DFT results

Hg₅ZnSeTe₅ [P1] | r2SCAN meta-GGA | cell parameter a: 4.533 Å | unit-cell parameter b: 9.091 Å | unit-cell edge length c: 10.21 Å
antimony trioxide [Pccn] | r2SCAN meta-GGA | cell parameter a: 4.998 Å | unit-cell parameter b: 12.41 Å | unit-cell edge length c: 5.411 Å | crystallographic density Dx: 5.770 g/cm^3 | ⟨dNN⟩: 2.004 Å | shortest interatomic contact: 1.996 Å; vs experimental value: a = 4.891, b = 12.43, c = 5.406 Å (beta, orthorhombic valentinite, 20 K, powder neutron diffraction, on the paper's own axes), density = 5.7 g/cm³ (orthorhombic, approximate)
RaCuB₂O₅ [C2] | r2SCAN meta-GGA | cell parameter a: 6.532 Å | unit-cell parameter b: 9.222 Å | unit-cell edge length c: 4.186 Å
In2Al6AsSb7 [P3m1] | r2SCAN meta-GGA | cell parameter a: 4.382 Å | unit-cell edge length c: 28.86 Å